Experiment gives Ga2S3 (Cc) a formation enthalpy of -516 kJ/mol (298 K, thermochemical tables).
Q: What does DFT-PBEsol give for α′-Ga₂S₃ in Cc, no. 9?
A: The formation energy per atom is -0.68 eV/atom.

Task: estimate the AM05 result for AgLi₃ in Fm3̄m, no. 225.
Answer: formation energy per atom -0.12 eV/atom

Q: What does DFT-PBE give for Ru₂CrZr in P4/mmm, no. 123?
A: The formation energy per atom is -0.15 eV/atom.

Task: estimate the PET-OMat-S+D3(BJ) (machine-learned potential) result for SnSi5N8 in Pm.
Answer: formation energy per atom -0.95 eV/atom

Task: estimate the PBE+D3(BJ) result for SnTi₃Se₈ in P3̄m1, no. 164.
Answer: formation energy per atom -0.88 eV/atom

Task: estimate the revPBE result for Fe2PtPd in Pmmm (remark: doubtful: it includes the strain energy of another functional's geometry).
Answer: formation energy per atom -0.14 eV/atom

Task: estimate the MACE-MPA-0 (machine-learned potential) result for MoSiC₂ in R3m, no. 160.
Answer: formation energy per atom 0.14 eV/atom

Q: What does DFT-PBE give for Ni₂CoFe₄ in R3̄m, no. 166?
A: The formation energy per atom is 0.02 eV/atom.

Q: What does PBEsol+D3 give for HgSnSeTe in R3m, no. 160 (remark: doubtful: it includes the strain energy of another functional's geometry)?
A: The formation energy per atom is -0.08 eV/atom.

Task: estimate the MACE-MPA-0+D3(BJ) (machine-learned potential) result for Cd2Zn3S3Se2 in R3m.
Answer: formation energy per atom -0.71 eV/atom

Task: estimate the PW91 result for Ni₄SiGeO₈ in F4̄3m, no. 216 (remark: doubtful: it includes the strain energy of another functional's geometry).
Answer: formation energy per atom -1.31 eV/atom

Task: estimate the rev-vdW-DF2 result for a 2D slab of NbCrSe₄ in Pmn2₁, no. 31 (1 layer).
Answer: formation energy per atom -0.56 eV/atom

Task: estimate the PBE+D3 result for SnPbGe2 in P3m1.
Answer: formation energy per atom 0.17 eV/atom

Q: What does r²SCAN+D3(BJ) give for MoWS₂Se₂ in Pm, no. 6?
A: The formation energy per atom is -0.85 eV/atom.

In the lab, TiPbO3 (macedonite, P4mm) shows a formation enthalpy of -1198.7 kJ/mol (298.15 K).
Q: What does DFT-PBEsol give for TiPbO₃ in I4/mcm, no. 140?
A: The formation energy per atom is -2.40 eV/atom.

Q: What does DFT-PBEsol give for TiZr₂HfN₄ in P2/m, no. 10?
A: The formation energy per atom is -1.89 eV/atom.

Task: estimate the DFT (LDA) result for SnSi₃C₄ in P4̄3m, no. 215.
Answer: formation energy per atom 0.10 eV/atom

Measurements on NbN (hexagonal) find a formation enthalpy of -56.8 kcal/mol.
Q: What does DFT-PBE give for WC-type NbN?
A: The formation energy per atom is -1.17 eV/atom.

Q: What does PET-OMat-S (machine-learned potential) give for ZnIn2Te4 in I-42m?
A: The formation energy per atom is -0.39 eV/atom.

Task: estimate the r²SCAN+rVV10 result for PdNb2S6 in C2/m.
Answer: formation energy per atom -1.00 eV/atom

Task: estimate the PET-MAD-S 1.6+D3(BJ) (machine-learned potential) result for a 2D slab of monoclinic InSe in C2/m, no. 12 (1 layer).
Answer: formation energy per atom -0.51 eV/atom

Q: What does PET-MAD-S 1.6+D3(BJ) (machine-learned potential) give for W4S7Te in Cm?
A: The formation energy per atom is -0.89 eV/atom.

Q: What does MACE-MPA-0 (machine-learned potential) give for AuIrMn₂ in P4/mmm, no. 123 (remark: not the ground state)?
A: The formation energy per atom is -0.09 eV/atom.

Q: What does DFT-PBEsol give for Cs2MnH5F in I4mm?
A: The formation energy per atom is -0.60 eV/atom.

Task: estimate the MACE-MPA-0+D3(BJ) (machine-learned potential) result for InLu₂GaO₆ in R3, no. 146.
Answer: formation energy per atom -2.89 eV/atom

Q: What does DFT-r2SCAN give for Be₂CaGe₂ in P4/nmm, no. 129 (remark: doubtful: it includes the strain energy of another functional's geometry)?
A: The formation energy per atom is -0.30 eV/atom.

Q: What does rev-vdW-DF2 give for a 2D slab of GeSb₂STe₃ in R3m, no. 160 (1 layer)?
A: The formation energy per atom is -0.09 eV/atom.

Q: What does r²SCAN+D3(BJ) give for I-Cu2WS4 in I-42m?
A: The formation energy per atom is -0.57 eV/atom.

Task: estimate the r²SCAN+rVV10 result for GaIn₃Se₃S in Pm, no. 6.
Answer: formation energy per atom -0.67 eV/atom

Task: estimate the MACE-MPA-0+D3(BJ) (machine-learned potential) result for SrMg2CO in P3m1.
Answer: formation energy per atom -0.88 eV/atom

Task: estimate the DFT-PBE result for TaVN2 in Imm2.
Answer: formation energy per atom -1.36 eV/atom

Q: What does r²SCAN+rVV10 give for zircon-type VLuO₄?
A: The formation energy per atom is -3.29 eV/atom.